{"formula": "Ti2ZrHfO8", "sg": "C2/m, #12", "xc": "r2SCAN+D3(BJ)", "remark": "doubtful", "hole effective mass mh* harmonically averaged over directions [m₀]": 0.909}
{"formula": "Ni3Ti3SiGe2", "sg": "P-62m, #189", "xc": "revPBE", "DOS at EF [states/eV per atom]": 0.667}
{"formula": "YGe3", "sg": "Cmcm", "case": "-1% biaxial strain in the (001) plane", "xc": "PBEsol", "computed band gap [eV]": 0.00}
{"formula": "SrMgNi4O8", "sg": "I-4m2", "case": "spins ferromagnetic", "xc": "PBEsol", "volume [Å³ per atom]": 12.1}
{"formula": "InGaTe3", "sg": "C2/m", "xc": "PBEsol", "calculated density [g/cm³]": 6.165, "average nearest-neighbour interatomic distance [Å]": 2.779, "unit cell dimension a [Å]": 18.06, "unit-cell parameter b [Å]": 4.301, "cell parameter along the c axis [Å]": 8.110, "β angle of the conventional unit cell [°]": 104.0}
{"formula": "Al7Ni", "sg": "P-6m2, #187", "case": "biaxial ε∥ = +1.5%, (0001) plane", "xc": "BLYP", "volume [Å³ per atom]": 17.0}
{"formula": "PdPtSi", "sg": "F-43m, #216", "xc": "r2SCAN", "DOS within ~0.2 eV of EF [states/eV per atom]": 0.517, "average band velocity magnitude at EF [10⁵ m/s]": 8.175}
{"formula": "AlB2N3", "sg": "C2/m, #12", "xc": "r2SCAN", "computed minimum direct band gap [eV]": 3.425}
{"formula": "Mg2BaSb2", "sg": "P-3m1, #164", "xc": "PBE0@PBE", "computed minimum direct band gap [eV]": 2.651}
{"formula": "β-AlLi", "sg": "Fd-3m, #227", "case": "biaxial ε∥ = -0.75%, (001) plane", "xc": "PBEsol", "remark": "without LO-TO splitting", "highest Γ-point phonon frequency [cm⁻¹]": 373}
{"formula": "NbHfN2", "sg": "P-6m2, #187", "xc": "SevenNet-0 (machine-learned potential)", "incompressibility [GPa]": 292}
{"formula": "VBaO3", "sg": "P1, #1", "xc": "PBE+U", "E_form [eV per atom]": -2.88}
{"formula": "Cu2ZnSnSe4", "sg": "I-42m", "case": "+1.6% uniaxial strain along [100]", "xc": "PBE", "volume [Å³ per atom]": 24.1, "measured": "unstrained Cu2ZnSnSe4 (I-42m): volume 22.93 Å³/atom (diffraction)"}
{"formula": "WGe2SiO8", "sg": "P3m1, #156", "xc": "HSE06", "computed band gap [eV]": 0.00}
{"formula": "Hf2SnSiO8", "sg": "I-4m2", "xc": "PBE", "average electron effective mass [m₀]": 0.60}
{"formula": "Zn2SSe", "sg": "Cm, #8", "case": "biaxial ε∥ = +1%, (100) plane", "xc": "PBEsol", "volume [Å³ per atom]": 21.0}
{"formula": "Lu2CuNaO4", "sg": "I-4m2, #119", "xc": "PBEsol", "C44 [GPa]": 56.08}
{"formula": "WMo2ReS8", "sg": "Imm2", "case": "+1.6% biaxial strain in the (010) plane", "xc": "PBE+D3(BJ)", "volume [Å³ per atom]": 17.6}
{"formula": "Sn2GeSiO8", "sg": "I-4, #82", "case": "biaxial ε∥ = +0.75%, (100) plane", "xc": "PET-OMat-S (machine-learned potential)", "E(ε) − E(0) [meV per atom]": 0.610, "mean in-plane stress (negative in compression) [GPa]": 1.192}
{"formula": "Al3GaSc2N6", "sg": "Cm, #8", "case": "uniaxially strained by +1% along [100], zero transverse strain", "xc": "PBEsol", "hole effective mass mh* harmonically averaged over directions [m₀]": 0.555, "E(ε) − E(0) [meV per atom]": 0.955, "σ_uniaxial (tensile > 0) [GPa]": 3.367}
{"formula": "GeSi3", "sg": "R3m, #160", "xc": "GFN1-xTB (tight binding)", "remark": "without LO-TO splitting", "highest Γ-point phonon frequency [cm⁻¹]": 443, "measured": "Si0.75Ge0.25 (diamond-type random alloy, Fd-3m): highest zone-centre phonon 502 cm⁻¹ (film, 300 K, Raman scattering)"}
{"formula": "Pt2GeSi", "sg": "Pmc21, #26", "case": "+1.12% shear, axes [001] and [100]", "xc": "PBE", "DOS within ~0.2 eV of EF [states/eV per atom]": 0.231}
{"formula": "In2AgAu6Pd", "sg": "P3m1, #156", "xc": "r2SCAN", "remark": "doubtful", "DOS within ~0.2 eV of EF [states/eV per atom]": 0.324}
{"formula": "W4S3Se5", "sg": "P3m1, #156", "case": "+2.25% uniaxial strain parallel to [0001]", "xc": "AM05", "computed band gap [eV]": 0.81}